layered perovskite distrontium ruthenate; r2SCAN meta-GGA; bulk modulus: 147 GPa
IrKSe₂ (P3̄m1, trigonal), (0001) slab; r2SCAN meta-GGA; E_vac − E_VBM: 1.29 eV
iron(II) oxide (P1̄, triclinic); r2SCAN meta-GGA; bulk modulus: 191 GPa [expt.: FeO (Fm-3m): bulk modulus 155 GPa (298 K)]
GaPSe₂S₂ (P222, orthorhombic); derived from DFT (r2SCAN); starting DFT (r2SCAN) gap for G0W0: 2.09 eV
Sn2Te3 (R-3m); r2SCAN+rVV10; density: 6.47 g/cm^3; energy above the lowest-energy combination of other phases: -1 meV atom⁻¹; cohesive energy E_c: 3.09 eV per atom; Fermi-level density of states: 0.45 per eV per atom
AlCdAgTe₃ (C222₁, orthorhombic); r2SCAN+rVV10; volume per atom: 31.6 Å^3/atom
Be₃Co₄Ta (P4/mmm, tetragonal); r2SCAN meta-GGA; ΔH_f: -0.20 eV per atom
mullite-type Fe₄Bi₂O₉; r2SCANh; largest atomic magnetic moment: 3.94 μ_B; μ_0M_s: 0.00 T; energy by which FM order is favored over the best competing order: -209 meV per magnetic atom [expt.: ordered moment 3.52 μB (single crystal, for Fe, 15 K, single-crystal neutron diffraction)]
Ba₂PCl (R3̄m, rhombohedral); r2SCAN meta-GGA; magnetic moment per atom: 0.00 μB per atom
Ag₂BaTe₂ (Pnma, orthorhombic); r2SCAN+rVV10; density: 6.81 g/cm^3; energy above the lowest-energy combination of other phases: -23 meV atom⁻¹; cohesive energy E_c: 3.63 eV per atom
aluminum tetraoxycarbide (Cmc2₁, orthorhombic), (021) slab; r2SCAN+rVV10 (remark: may be polar); specific surface energy: 2.03 J/m2
lithium borohydride monoammoniate (Pnma, orthorhombic); HSE06 hybrid DFT; calculated energy band gap: 7.38 eV